Calculated properties

crystal & symmetry & system & theory & result & measured \\
\hline
Al2W3Ti3 & R32, no. 155 & - & r2SCAN meta-GGA & elastic stiffness coefficient c33 280.1 GPa; elastic stiffness coefficient c44 78.26 GPa; Hill-averaged Poisson ratio 0.326; polycrystalline longitudinal sound velocity 5.286 km/s; shear sound speed (polycrystalline) 2.684 km/s; θD^el 357.3 K & - \\
TlYSe2 & R-3m, no. 166 & - & PET-OMAD-S (machine-learned potential) & GH 23.23 GPa; E_VRH 58.93 GPa; elastic stiffness coefficient c11 74.22 GPa; elastic stiffness coefficient c12 22.73 GPa; elastic stiffness coefficient c13 28.91 GPa; elastic stiffness coefficient c33 71.95 GPa & - \\
CdZnO2 & R3m & - & PET-OMAD-S (machine-learned potential) & B0 116 GPa & - \\
ZrVC2 & P4/mmm & - & DFT (PBEsol) & average volume per atom 10.8 Å^3/atom & - \\
rhombohedral KNbO3 & R3m & -0.75% biaxial strain in the (0001) plane & DFT (PBEsol) & a-axis lattice constant 5.614 Å; cell parameter along the c axis 6.979 Å; volumetric mass density 4.707 g cm⁻³; mean nearest-neighbor separation 2.074 Å; minimum first-shell coordination distance d_min of O 1.903 Å; longest O–X distance (X = first-shell neighbor) 2.096 Å & unstrained KNbO3 (Amm2): density = 4.64 g/cm³ (298 K) \\
ruthenium aluminide (RuAl) & P3m1, no. 156 & - & DFT (PBE) & calculated E_gap 0.00 eV & RuAl (Pm-3m): band gap = 0 eV (metallic, no gap) \\
alpha-lithium iodate & - & - & DFT (PBEsol) & elastic stiffness coefficient c33 59.23 GPa; elastic stiffness coefficient c44 23.50 GPa; Hill-averaged Poisson ratio 0.214; polycrystalline longitudinal sound velocity 4.027 km/s; shear sound speed (polycrystalline) 2.429 km/s; θD^el 341.7 K & C33 = 55.9 GPa (α, single crystal), C44 = 18 GPa (α, single crystal, constant electric field), Poisson's ratio = 0.23, longitudinal speed of sound = 3.735 km/s (hexagonal, 293 K, Hill average from single-crystal elastic constants, ultrasonic pulse), transverse speed of sound = 2.24 km/s (hexagonal, 298 K, Hill average of single-crystal elastic constants), Debye temperature = 311.2 K (hexagonal, 298 K, from elastic constants, Hill average of measured adiabatic single-crystal elastic constants) \\
TiHfC & Cmmm, no. 65 & - & r²SCAN+SOC & density of electronic states g(E) within roughly 0.2 eV on either side of the Fermi level 0.528 states/eV per atom; isotropically averaged Drude plasma energy 3.869 eV; direction-averaged ρλ 13.31 10⁻¹⁶ Ω m² & - \\
B4 zinc(II) oxide & - & uniaxially strained by -2% along [0001] & DFT (PBEsol) & minimum optical phonon frequency ω_min at the Γ point (imaginary modes negative) 93.22 1/cm; Tr(κL)/3 at 300 K 46.80 W/(m·K); κL perpendicular to c at 300 K 44.80 W/(m·K); c-axis lattice thermal conductivity at 300 K 50.81 W/(m·K); directionally averaged lattice thermal conductivity at 300 K without isotope scattering 52.07 W/(m·K) & unstrained ZnO (P63mc): thermal conductivity = 54 W/(m K) (single crystal, along c, 300 K); unstrained ZnO (wurtzite, P63mc): thermal conductivity = 60 W/(m K) (300 K), thermal conductivity = 60 W/(m K) (in the basal plane) \\
BeK4As2 & R-3m, no. 166 & - & DFT (PBEsol) & ΔHf -0.38 eV atom⁻¹ & - \\
Nb2ZrC3 & P-3m1 & on the lattice of Hf2ZrC3 & optB88-vdW & density of electronic states g(E) within roughly 0.2 eV on either side of the Fermi level 0.335 states/eV per atom & - \\
TaNbC & P3m1 & on the lattice of TaNbN & r2SCAN meta-GGA & density of electronic states g(E) within roughly 0.2 eV on either side of the Fermi level 0.246 states/eV per atom; mean magnitude of the group velocity on the Fermi surface 4.120 10⁵ m/s & - \\